[SevenNet-l3i5 (machine-learned potential)] MgZn2O3 (P6_3mc, no. 186): mean atomic volume = 12 Å³/atom
[r2SCAN+rVV10] Ru (Fm-3m): mean atomic volume = 13 Å³/atom; vs experimental value: Ru (P63/mmc): volume 13.55 Å³/atom (diffraction)
[PBE+U] Gd3Ag2P4 (Pnnm): mean atomic volume = 22 Å³/atom
[PBE] CaCu2O2 (I4_1/amd, no. 141), [110] axis strained uniaxially by -1.6%: mean atomic volume = 13 Å³/atom
[rVV10] WTa3S2Se6 (P3m1, no. 156): mean atomic volume = 22 Å³/atom
[PET-OMat-S (machine-learned potential)] MoHfP2 (P-3m1, no. 164): mean atomic volume = 16 Å³/atom
[PBEsol] LaYO3 (lanthanum yttrium oxide) (P3m1, no. 156), (0001) biaxial strain, ε = +2.4%: mean atomic volume = 15 Å³/atom
[BLYP] 211 MAX phase Ti2AlC: mean atomic volume = 14 Å³/atom